According to r2SCAN, Mn2Co4SiGe (P4/nmm, tetragonal) (SL with (m, n) = (2, 2)) has a magnetic moment of 1.25 μB/atom. According to v2-sregTM, HfFeIrGa (F-43m, cubic) (remark: doubtful: the gap is so narrow that the bands may be crossed or inverted) has a calculated E_gap of 0.05 eV. According to PET-OMat-S (machine-learned potential), Mo6MgCd (Pm-3, cubic) (SL with (m, n) = (1, 1)) has a bulk modulus of 180 GPa. According to PBEsol, Sc4AuCuAgCd (R-3m, rhombohedral) (SL with (m, n) = (2, 2)) has an enthalpy of formation of -0.43 eV atom⁻¹. According to mBEEF, Pd2CuNiIn4Bi2 (P3m1) (2 + 2 superlattice) (remark: doubtful: it includes the strain energy of another functional's geometry) has an enthalpy of formation of -0.19 eV atom⁻¹. At the LDA level, Ca2LaScCu2Se6 (Pm, monoclinic) (SL with (m, n) = (1, 1)) shows a calculated E_gap of 0.50 eV. According to TPSS, Ge (P4_32_12, tetragonal) has an average volume per atom of 21.1 Å3/atom. Measurements on it find a volume of 20.45 Å³/atom (diffraction). According to PET-OMAD-S+D3(BJ) (machine-learned potential), Ba2Ca4SeTe5 (C2/m) has an average volume per atom of 32.1 Å3/atom.